Simulation summary

Zn2GaO2N (Cmc2_1) by HSE06 => lattice thermal conductivity along the a axis at room temperature from the Boltzmann transport equation with HSE06 34.59 W/m-K, lattice thermal conductivity along the b axis at room temperature from the Boltzmann transport equation with HSE06 38.33 W/m-K, BTE-predicted c-direction phonon thermal conductivity κph at room temperature in HSE06 40.80 W/m-K, thermal-conductivity-weighted median phonon mean free path at room temperature from HSE06 BTE calculations 223.7 nm, isotopically pure mean κL at room temperature (HSE06, BTE) 39.88 W/m-K, τ_4ph⁻¹/τ_tot⁻¹ for heat-carrying phonons at room temperature (HSE06, Boltzmann equation) 7.0 %
BaZrTe3 (Pnma), (101) surface plane by r²SCAN => E_vac − E_VBM 4.8 eV
InSbTe3 (R3m) by r2SCAN, of the electrons alone, at long wavelengths => birefringence Δn 0.478, refr. index 4.047
KCu6P2 (P4/mmm) by r²SCAN => net magnetic moment μ 0.0 μB/atom
Y5Se7 (C2/m), gap: HSE06, wavelength: 193, period: 100, width: 30, height: 150 by r2SCAN+rVV10, with independent particles => film n at 193 nm 2.00, imaginary refractive index k of the film at 193 nm 1.91
Ti2ZnC MAX phase by r²SCAN => mean atomic volume 14 Å3/atom
ferberite (FeWO4) (P2/c), start: r²SCAN by spin-polarised G0W0 from r2SCAN (with r2SCAN+U's spin-orbit coupling added) => G0W0 quasiparticle band gap including spin-orbit coupling (r2SCAN starting point) 1.11 eV, conduction band edge spin splitting (r2SCAN+G0W0 with SOC) 0.00 eV, energy of the lowest unoccupied d level above the conduction band minimum (G0W0 on r2SCAN, with SOC) 0.00 eV
Sn2Te3 (R-3m) by r2SCAN+rVV10 (remark: without scattering by electrons; metallic, and in good metals electrons carry most of the heat; the lattice part leaves out scattering by electrons, so may be too high) => lattice contribution to the thermal conductivity along a at room temperature (Boltzmann transport, r2SCAN functional) 2.15 W/m-K, lattice thermal conductivity along the b axis at room temperature (BTE, r2SCAN) 2.15 W/m-K, κL along c at room temperature (r2SCAN-BTE) 0.63 W/m-K, isotopically pure average lattice thermal conductivity at room temperature (r2SCAN, BTE) 1.66 W/m-K, highest directional κL at room temperature (r2SCAN+vdW) 2.1 W/m-K
scheelite-type strontium molybdate(VI), temperature: 300 by Boltzmann equation in PET-MAD, on a structure that the potential relaxed and DFT didn't => off-diagonal share of the lattice thermal conductivity at room temperature in an MLIP-based BTE calculation 7.34 %, relative contribution of four-phonon processes to the scattering of heat-carrying modes at room temperature, from the Boltzmann transport equation with a machine-learned potential 9.4 %, phonon mean-free-path at a normalised accumulated thermal conductivity of 0.5 at room temperature (Peierls–Boltzmann equation, ML interatomic potential) 15.2 nm, MLIP lattice thermal conductivity in the a direction at room temperature from the phonon BTE 4.07 W/m-K, phononic thermal conductivity κph parallel to the crystallographic b axis at room temperature from the BTE with a machine learning potential (MLP) 4.07 W/m-K, c-axis κ_lat at room temperature from Boltzmann transport with a machine-learned force field 3.17 W/m-K; vs measured: thermal conductivity 4.2 W/(m K) (in the basal plane, 300 K), thermal conductivity 0.041 W/(cm K) (scheelite, single crystal, along c)
Mg3WO6 (P21/c) by r²SCAN => me* 1.70 m_e
Pr2PdO4 (Cmce) by HSE06 (remark: 4f levels left out) => calculated band gap Eg 1.4 eV
Cd3MnTe4 (I-42m), temperature: 300, mass of: Mn, mass: 112.4 by Boltzmann equation in r2SCAN, with Mn's mass set to 112.4 (remark: without scattering by spins) => average lattice thermal conductivity at room temperature (BTE, r2SCAN) with the atomic mass of one element changed 5.30 W/m-K, phonon thermal conductivity κph in the highest-κ direction at room temperature, from the Boltzmann equation with r2SCAN and a modified mass for one element 5.37 W/m-K, lattice thermal conductivity along the least conductive direction at room temperature (BTE, r2SCAN, one element's atomic mass modified) 5.15 W/m-K, κL,max/κL,min at room temperature (r²SCAN, BTE, mass of one element modified) 1.04, κ_lat (avg., isotopically pure, 300 K, r2SCAN-BTE, mass of one element modified) 5.36 W/m-K, BTE-calculated LTC along the a axis at room temperature using r2SCAN with one element assigned a different mass 5.37 W/m-K
SrZn2O3 (Cmc2_1) by r2SCAN, of the electrons alone, at long wavelengths => birefringence Δn 0.022, refr. index 1.943
Cd2SnSiP4 (I-4) by r2SCAN+rVV10 => net magnetic moment μ 0.0 μB/atom
NaTmGeO4 (Pnma), (010) surface plane by r²SCAN (remark: may be polar) => surface energy γ 1.4 J m-2
AgAsS (Pnma) by a learned potential, harmonic, on a structure that the potential relaxed and DFT didn't => lowest Γ-point optical phonon frequency from a machine-learned potential (negative if imaginary) -10 1/cm, maximum phonon frequency at Γ from a machine-learned interatomic potential (no NAC) 416 1/cm, lowest phonon frequency at cell-doubling wavevectors from a machine-learning potential (negative if imaginary) -4 1/cm, wavenumber of the largest imaginary mode from a machine-learned force field (written as negative, 0 if absent) -10 1/cm, phonon ω_max (MLIP) 421 1/cm
Fe2Co5 (C2/m) by r²SCAN => shear modulus μ 112 GPa, Young's modulus of elasticity 284 GPa
CaYO(BO3) (Pnma) by AMSET without the carriers' screening of phonons (r2SCAN's bands fitted to HSE06's, with spin-orbit coupling) => AMSET electron drift mobility at T = 900 K 4 cm2/V·s, (S²σ)_max (n-type, T = 900 K, AMSET) 1.5 μW/(cm K²), n-type Seebeck coefficient S (10¹⁹ cm⁻³, 900 K, AMSET) -354 μV K⁻¹, zT_max (n-type, 900 K, assumed κ_lat) 0.12, electron drift mobility along the second-best axis at T = 900 K from AMSET 3 cm2/V·s, inverse electron lifetime due to polar phonons in the impurity-free crystal at 900 K 708.9 per ps
BiPt2Te3 (P-3m1) by Eliashberg theory (on r2SCAN's linear response, with PBEsol's spin-orbit correction) => Sommerfeld coefficient γ (r2SCAN, SOC-corrected where applicable) 7.75 mJ/(mol K²), anisotropic Eliashberg Tc (r2SCAN, with any spin-orbit correction) 0.2 K, r2SCAN e-ph coupling parameter λ (incl. SOC correction, if any) 0.41, isotropic Eliashberg Tc (r2SCAN, SOC-corrected where applicable) 0.2 K, r2SCAN London penetration depth λL in the clean limit, including any SOC correction 71 nm, r2SCAN superconducting coherence length in the clean limit, including any spin-orbit correction 2732 nm
YPd5Al2 (I4/mmm) by r2SCAN+rVV10 => shear modulus μ 67 GPa, Young's modulus of elasticity 176 GPa
W2AlB2 (Cmmm), (041) surface plane by r²SCAN => vacuum work function 4.7 eV
α-cristobalite GeO2 (P41212) by HSE06 with spin-orbit coupling => calculated band gap Eg 5.5 eV; vs measured: GeO2 (rutile, P42/mnm): band gap 4.68 eV
Ba3Mo2O9 (C2/c) by HSE06 => mean atomic volume 15 Å3/atom
Sc3Ir (Pnma), (100) surface by r²SCAN => vacuum work function 2.8 eV